Calculated properties

- ilmenite NaBiO3 (space group R-3), at 4.5 GPa: GGA-PBEsol volume 13.8 Å³ per atom [experiment: NaBiO3 (R-3) at ambient pressure: volume 14.31 Å³/atom (diffraction)]